Q: What does PET-MAD-S 1.6 (machine-learned potential) give for orthorhombic Sn4SiGe3 (No. 25)?
A: The volume is 28.4 Å³ per atom.

Task: estimate the PET-OMat-S (machine-learned potential) result for hexagonal Mg3CuAl3Si2 (No. 189).
Answer: volume 17.1 Å³ per atom

Task: estimate the vdW-DF3-opt2 result for hexagonal Al5C3N (No. 186) (+0.5% uniaxial strain parallel to [11-20]).
Answer: volume 11.5 Å³ per atom
In the lab, unstrained Al5C3N (P63mc) shows a volume of 11.22 Å³/atom (diffraction).

Q: What does HSE06 give for rhombohedral Ga4AlN2As3 (No. 160) ((0001) biaxial strain, ε = -0.5%)?
A: The volume is 17.8 Å³ per atom.

Q: What does BEEF-vdW give for Ga4N2AsSb (Pmm2)?
A: The volume is 19.6 Å³ per atom.

Q: What does r²SCAN give for Ga3GeCN3 (Pm) (at 1.5 GPa)?
A: The volume is 11.4 Å³ per atom.

Q: What does MACE-MPA-0 (machine-learned potential) give for orthorhombic SrPbHf2O6 (No. 44) (-2% uniaxial strain parallel to [001])?
A: The volume is 14.0 Å³ per atom.

Q: What does r²SCAN give for trigonal Ir2CoAl3 (No. 164)?
A: The volume is 12.8 Å³ per atom.

Task: estimate the r²SCAN result for tetragonal Ba2SSe (No. 123).
Answer: volume 34.9 Å³ per atom

Task: estimate the HSE06 result for In5N4Sb (I-4).
Answer: volume 18.1 Å³ per atom

Q: What does EAM (force field) give for triclinic WMo2 (No. 2) ((010) biaxial strain, ε = -3%)?
A: The volume is 15.3 Å³ per atom.

Task: estimate the PET-OMAD-S (machine-learned potential) result for Ga3AlPAs3 (Pmm2) (+1.5% biaxial strain in the (001) plane).
Answer: volume 22.4 Å³ per atom